NbAsS2 (P-3m1) | DFT-r2SCAN | net magnetic moment μ: 0.00 μ_B/atom
SrO (01-13) surface (P-3m1) | DFT-r2SCAN | r2SCAN E_ads(CH4, molecular): -0.23 eV
Mg2CaN2 (P-3m1) | DFT-r2SCAN | theoretical bandgap energy: 2.77 eV [experimental value: band gap 3.25 eV (powder, optical reflectance)]
Pt5Ir3P3 (001) surface (Pmmm) | DFT-r2SCAN | surface energy per unit area: 1.08 J/m^2
SnIn2Rh2 (P-3m1) | DFT-r2SCAN | K0: 135 GPa
Al8SrNa7O15N (P1) | DFT-r2SCAN | hole self-trapping energy: 0.97 eV | single-particle level of the hole polaron measured from the VBM: 2.00 eV
Al3CuP2Se2 (P-4m2) | DFT-r2SCAN | net magnetic moment μ: 0.00 μ_B/atom
Cs6Sb2Se7 (001) surface (P21) | HSE06, as a correction to r2SCAN+rVV10 | HSE06-calculated ionization energy (IE): 3.92 eV | electron affinity χ of the lowest-energy surface calculated with HSE06: 1.64 eV
ScBeGdO4 (Pnma) | DFT-r2SCAN | V/N: 11.0 Å³/atom
Ga2RuMn (Fm-3m) | DFT-r2SCAN | maximum local moment m_max: 3.55 Bohr magnetons | saturation magnetization: 0.73 T | absolute DOS spin polarization at EF: 20 % | energy gain of the FM state over the most stable alternative spin configuration: 19 meV per magnetic atom
BiCs3O3 (P213) | DFT-HSE06 | V/N: 29.1 Å³/atom
NaCu4Cd2Ga5 (P4/mbm), (100) surface | DFT-r2SCAN | work function φ: 3.88 eV
AlYO3 (Pnma) | a learned potential, on a structure that the potential relaxed and DFT didn't | volume after relaxation with a machine-learning interatomic potential instead of DFT: 12.09 Å³/atom | energy of formation ΔEf from a machine-learned interatomic potential at the geometry optimized with that potential rather than DFT: -3.663 eV/atom | energy relative to competing phases from a machine-learning potential, on a geometry optimized with the potential but not with DFT: 128 meV atom⁻¹ [experimental value: formation enthalpy -1813.4 kJ/mol, or -3.7589 eV/atom (perovskite, 298 K); AlYO3 (P63/mmc): volume 12.34 Å³/atom (diffraction)]
Fe3MnAs8 (P2/m) | DFT-r2SCAN | V/N: 15.9 Å³/atom
Pd3NiGe4 (P21/m) | DFT-r2SCAN | net magnetic moment μ: 0.00 μ_B/atom
Nb3Y6C8 (2-1-12) surface (P-31m) | DFT-r2SCAN | surface energy per unit area: 1.06 J/m^2
K2N2O5 (Pmc21) | DFT-r2SCAN | V/N: 17.0 Å³/atom
MgZnO2 (Pmc21) | DFT-HSE06 | theoretical Eg^dir: 3.86 eV [experimental value: MgZnO2 (alloy, P63mc): band gap 4.5 eV (film)]
NaRbGe2O5 (P21/c) | derived from HSE06, and from the study of self-trapping (r2SCAN, with the carrier's self-interaction removed), with any spin-orbit correction | theoretical energy gap, corrected for any spin-orbit coupling, minus the depth of the self-trapped hole (STH) state measured from the VBM: 2.33 eV
TaSe5 (Cmcm) | r2SCAN+D4 | E_form: -0.44 eV/atom
V2IrO6 (P42/mnm) | DFT-r2SCAN | E_form: -2.06 eV/atom
V2Sr3O8 (R-3m) | DFT-r2SCAN | V/N: 14.1 Å³/atom [experimental value: volume 14.10 Å³/atom (diffraction)]
Ni2TiZr2 (Pnnm) | DFT-r2SCAN | K0: 133 GPa
In3Pt4La2 (Cmce) | DFT-r2SCAN | E_form: -0.95 eV/atom